Simulation summary

Ti$_2$SSe$_3$, two-dimensional structure, uniaxially strained in-plane by +1.5%, normal to a shortest lattice vector, remaining dimensions unchanged; LDA (remark: doubtful); near-Fermi-level density of states (DOS, window half-width ≈ 0.2 eV): 0.236 states/eV per atom
Sn$_2$Al$_5$ [I4/mmm, no. 139]; AM05; near-Fermi-level density of states (DOS, window half-width ≈ 0.2 eV): 0.441 states/eV per atom
Sc$_6$GaC$_2$Bi [P4/mmm, no. 123], under uniaxial strain of +3% in the [001] direction; LDA; near-Fermi-level density of states (DOS, window half-width ≈ 0.2 eV): 0.496 states/eV per atom; strain energy per atom: 10.85 meV atom⁻¹; uniaxial stress σ (positive in tension): 6.393 GPa
NbWMoNi [F-43m]; LAK; near-Fermi-level density of states (DOS, window half-width ≈ 0.2 eV): 1.095 states/eV per atom; average Fermi velocity: 2.858 10⁵ m/s
Si$_2$CGe [P$\bar{4}$m2, no. 115]; LDA (VWN); near-Fermi-level density of states (DOS, window half-width ≈ 0.2 eV): 0.209 states/eV per atom
Nb$_2$CN [P4/nmm, no. 129], uniaxial [001] strain of -2.4%, laterally clamped; GGA-PBE; near-Fermi-level density of states (DOS, window half-width ≈ 0.2 eV): 0.417 states/eV per atom; uniaxial stress σ (positive in tension): -17.47 GPa
L12 Ni$_3$Fe [Pm$\bar{3}$m, no. 221]; GGA-PBEsol; near-Fermi-level density of states (DOS, window half-width ≈ 0.2 eV): 0.758 states/eV per atom; spin polarization ratio near the Fermi energy: -58.88 %; maximum site-projected spin moment: 2.829 μ_B; vs measured: ordered moment 2.75 μB (for Fe, neutron diffraction)
YbZrWO$_6$ [P4mm, no. 99], cell parameters taken from YbTiWO$_6$; GGA-PBEsol (remark: doubtful); near-Fermi-level density of states (DOS, window half-width ≈ 0.2 eV): 0.671 states/eV per atom
Rh$_3$Si$_2$ [P$\bar{3}$m1, no. 164], biaxially strained by -2% in the (0001) plane; r²SCAN; near-Fermi-level density of states (DOS, window half-width ≈ 0.2 eV): 0.234 states/eV per atom; strain energy per atom: 10.85 meV atom⁻¹; mean in-plane stress (negative in compression): -6.008 GPa
Co$_3$Pd [Imm2, no. 44]; GGA-PBEsol; near-Fermi-level density of states (DOS, window half-width ≈ 0.2 eV): 0.906 states/eV per atom; average Fermi velocity: 3.298 10⁵ m/s; spin polarization ratio near the Fermi energy: -69.07 %; maximum site-projected spin moment: 1.742 μ_B
SrPbTiSnS$_6$ [F$\bar{4}$3m, no. 216]; GGA-PBE; near-Fermi-level density of states (DOS, window half-width ≈ 0.2 eV): 0.275 states/eV per atom
CsCuCl3 [Pm-3m]; PBE+D3; near-Fermi-level density of states (DOS, window half-width ≈ 0.2 eV): 0.361 states/eV per atom; isotropic shear modulus μ (Hill approximation): 18.70 GPa; Young's modulus (Voigt–Reuss–Hill average): 48.18 GPa; c$_{11}$: 54.31 GPa; c$_{12}$: 29.71 GPa; c$_{44}$: 24.77 GPa